KI (Fm-3m) by DFT (PBE) -> stiffness matrix element C33 24.2 GPa, stiffness matrix element C44 3.8 GPa, stiffness matrix element C66 3.8 GPa; vs observed: C44 3.7 GPa (295 K)
cubic EuF2 by r²SCANh -> stiffness matrix element C33 125 GPa, stiffness matrix element C44 32.2 GPa, stiffness matrix element C66 32.2 GPa; vs observed: C44 31.7 GPa (fluorite, single crystal, 77 K, ultrasonic)
CdSb (Pbca) by vdW-DF2 -> stiffness matrix element C33 45.9 GPa, stiffness matrix element C44 11.9 GPa, stiffness matrix element C66 13.4 GPa
delafossite CuCrO2 by B3LYP -> stiffness matrix element C33 454 GPa, stiffness matrix element C44 33.3 GPa, stiffness matrix element C66 84.6 GPa; vs observed: C33 470 GPa (experimental value quoted from Aktas et al.)
eitelite Na2Mg(CO3)2 by optB88-vdW -> stiffness matrix element C33 105 GPa, stiffness matrix element C44 24.5 GPa, stiffness matrix element C66 66.1 GPa
cubic CdS (F-43m) by vdW-DF3-opt2 -> stiffness matrix element C33 70.1 GPa, stiffness matrix element C44 24.1 GPa, stiffness matrix element C66 24.1 GPa
diamond-cubic Ge (Fd-3m) by DFT (PBEsol) -> stiffness matrix element C33 115 GPa, stiffness matrix element C44 59.9 GPa, stiffness matrix element C66 59.9 GPa; vs observed: C44 67.1 GPa (diamond structure)
CuAs2O4 (P42/mbc) by optB88-vdW -> stiffness matrix element C33 140 GPa, stiffness matrix element C44 9.1 GPa, stiffness matrix element C66 24.3 GPa
Al2SiO4(OH)2 (Pnma) by MS2 -> stiffness matrix element C33 287 GPa, stiffness matrix element C44 115 GPa, stiffness matrix element C66 101 GPa
zircon-type TmPO4 by HSE06 hybrid DFT -> stiffness matrix element C33 399 GPa, stiffness matrix element C44 84.4 GPa, stiffness matrix element C66 23.3 GPa; vs observed: C44 67 GPa (zircon, earlier measurement), C66 16 GPa (zircon, earlier measurement)
NaI (Fm-3m) by optB86b-vdW -> stiffness matrix element C33 37.6 GPa, stiffness matrix element C44 7.5 GPa, stiffness matrix element C66 7.5 GPa; vs observed: C44 7.42 GPa (NaCl type, single crystal, 298 K, adiabatic)
cubic BAs (F-43m) by HSE06 hybrid DFT -> stiffness matrix element C33 296 GPa, stiffness matrix element C44 161 GPa, stiffness matrix element C66 161 GPa; vs observed: C44 173 GPa (single crystal, 295 K, picosecond interferometry)
normal spinel MgAl2O4 by revPBE -> stiffness matrix element C33 245 GPa, stiffness matrix element C44 138 GPa, stiffness matrix element C66 138 GPa; vs observed: C44 154 GPa (spinel, 298 K)
α-Cr2O3 by r²SCAN+rVV10 -> stiffness matrix element C33 362 GPa, stiffness matrix element C44 158 GPa, stiffness matrix element C66 107 GPa; vs observed: C33 362 GPa (eskolaite, 298 K), C44 159 GPa (eskolaite, 298 K)
rock-salt SrSe by PBE+D3 -> stiffness matrix element C33 108 GPa, stiffness matrix element C44 21.0 GPa, stiffness matrix element C66 21.0 GPa
BN (F-43m) by BLYP -> stiffness matrix element C33 769 GPa, stiffness matrix element C44 423 GPa, stiffness matrix element C66 423 GPa; vs observed: C44 480 GPa
rock-salt LaS (Fm-3m) by vdW-DF-cx -> stiffness matrix element C33 222 GPa, stiffness matrix element C44 21.7 GPa, stiffness matrix element C66 21.7 GPa
skutterudite IrAs3 by DFT (PBE) -> stiffness matrix element C33 252 GPa, stiffness matrix element C44 80.0 GPa, stiffness matrix element C66 80.0 GPa
triclinic CuWO4 by r²SCAN0 -> stiffness matrix element C33 212 GPa, stiffness matrix element C44 85.2 GPa, stiffness matrix element C66 78.9 GPa
rhombohedral BiFeO3 by r2SCAN meta-GGA -> stiffness matrix element C33 154 GPa, stiffness matrix element C44 34.9 GPa, stiffness matrix element C66 52.2 GPa; vs observed: C44 40 GPa (by acoustic pump-probe spectroscopy, on a single crystal)
sillenite-type Bi12GeO20 by vdW-DF2 -> stiffness matrix element C33 99.4 GPa, stiffness matrix element C44 20.8 GPa, stiffness matrix element C66 20.8 GPa; vs observed: C44 25.5 GPa (single crystal, 300 K)
half-Heusler TiCoSb (F-43m) by HSE06+D3 -> stiffness matrix element C33 341 GPa, stiffness matrix element C44 86.7 GPa, stiffness matrix element C66 86.7 GPa
langasite-type Ca3Ga3TaSi2O14 by rVV10 -> stiffness matrix element C33 210 GPa, stiffness matrix element C44 24.7 GPa, stiffness matrix element C66 37.5 GPa; vs observed: C33 218.3 GPa (4.2 K, ultrasonic pulse-echo), C44 41.7 GPa (296 K, at constant electric field), C66 38.3 GPa (4.2 K, ultrasonic pulse-echo)
cubic perovskite SrGeO3 by vdW-DF3-opt2 -> stiffness matrix element C33 307 GPa, stiffness matrix element C44 149 GPa, stiffness matrix element C66 149 GPa
rutile GeO2 (P42/mnm) by rev-vdW-DF2 -> stiffness matrix element C33 514 GPa, stiffness matrix element C44 138 GPa, stiffness matrix element C66 238 GPa; vs observed: C33 599.4 GPa (single crystal, ultrasonics), C44 161.5 GPa (rutile structure, 298 K), C66 258.4 GPa (rutile structure, 298 K)
KNbO3 (Pm-3m) by HSE06 hybrid DFT -> stiffness matrix element C33 436 GPa, stiffness matrix element C44 106 GPa, stiffness matrix element C66 106 GPa; vs observed: C44 90 GPa (cubic, high-temperature cubic phase)
LiH (Fm-3m) by r²SCAN+D4 -> stiffness matrix element C33 85.1 GPa, stiffness matrix element C44 52.6 GPa, stiffness matrix element C66 52.6 GPa; vs observed: C44 46.37 GPa (B1, single crystal, 298 K)
3C-SiC (F-43m) by revPBE+D3 -> stiffness matrix element C33 396 GPa, stiffness matrix element C44 253 GPa, stiffness matrix element C66 253 GPa; vs observed: C44 252 GPa (β (zincblende))
natalyite (NaVSi2O6) by HSE06+D3 -> stiffness matrix element C33 295 GPa, stiffness matrix element C44 70.4 GPa, stiffness matrix element C66 102 GPa
half-Heusler ZrCoSb by r²SCANh -> stiffness matrix element C33 307 GPa, stiffness matrix element C44 76.5 GPa, stiffness matrix element C66 76.5 GPa
RbTiO(PO4) (Pna21) by r²SCAN+D4 -> stiffness matrix element C33 176 GPa, stiffness matrix element C44 58.4 GPa, stiffness matrix element C66 48.5 GPa
pyrochlore Yb2Ti2O7 by PBE0 -> stiffness matrix element C33 382 GPa, stiffness matrix element C44 106 GPa, stiffness matrix element C66 106 GPa